1. RuRh2Ga3 [P-3m1]: hybrid DFT (HSE06) density of states N(E) averaged over approximately EF ± 0.4 eV 0.164 states/eV per atom
2. Sn2Ge3SeTe4 [Cm], neutral Te-site vacancy (site 1 of 4), 30-atom cell, from the pure elements: r²SCAN+rVV10 defect formation enthalpy ΔHf 2.76 eV
3. MoRu7 [P-6m2], (11-20) surface, 5.4 Å film: HISS E_vac − EF 4.54 eV
4. Ti3Sn [Pm-3m], substitutional Be impurity at the Sn site, 1 in 8: hybrid DFT (HSE06) substitutional energy 1.69 eV
5. lithia (Li2O) [Fm-3m], substitutional Be impurity at the Li site, 1 in 32: DFT (r2SCAN) (remark: doubtful) substitutional energy 3.19 eV
6. Pd5O8 [F-43m]: hybrid DFT (HSE06) volume 12.6 Å³ per atom
7. MgGa2SnN4 [Pm]: hybrid DFT (HSE06) calculated widest DOS gap near the Fermi level EF 2.186 eV, calculated energy of the lowest unoccupied state relative to the highest occupied state 2.186 eV
8. Al3GaSe4TeS [Pm]: DFT (PBEsol) mixing energy relative to Ga4Se4TeS and Al4Se4TeS in the Pmm2 structure 1.097 meV atom⁻¹
9. Sc2As [P4/nmm]: MACE-MPA-0 (machine-learned potential) (remark: without LO-TO splitting) top zone-centre optical mode 280 1/cm
10. BaPdCl4 (010) [Pbcn], 6.2 Å film: hybrid DFT (HSE06) calculated bandgap 3.16 eV
11. LaPd4In2 [I4/mmm]: PET-OMat-S (machine-learned potential) c44 26.15 GPa, isotropic Poisson ratio (VRH) 0.365, polycrystalline longitudinal elastic wave velocity vl 3.838 km s⁻¹, transverse sound velocity vt of the polycrystalline aggregate 1.771 km s⁻¹, elastic-constant Debye temperature TD 219.7 K
12. CaRuO3 [P6322]: hybrid DFT (HSE06) volume 13.2 Å³ per atom; vs measured: CaRuO3 (Pnma): volume 11.29 Å³/atom (diffraction)
13. Ag2B2SSe3 [C2], substitutional Te impurity at the Se site (site 1 of 2), 1 in 12: hybrid DFT (HSE06) calculated widest DOS gap near the Fermi level EF 2.445 eV, calculated energy of the lowest unoccupied state relative to the highest occupied state 2.445 eV
14. orthorhombic BeSiN2 [Pna21], neutral N vacancy (site 2 of 2), 32-atom cell: hybrid DFT (HSE06) calculated widest DOS gap near the Fermi level EF 2.951 eV, calculated energy of the lowest unoccupied state relative to the highest occupied state 1.323 eV, total spin moment ms of the cell 1 μ_B, highest spin moment of any atom 0.084 μ_B
15. Mg5NbO6 [C2/m]: optB86b-vdW density of states N(E) averaged over approximately EF ± 0.4 eV 0.570 states/eV per atom
16. B4PAsSb2 [I-42m], neutral As-on-P antisite, 40-atom cell, from the pure elements: PET-OMat-S (machine-learned potential) defect formation enthalpy ΔHf 0.63 eV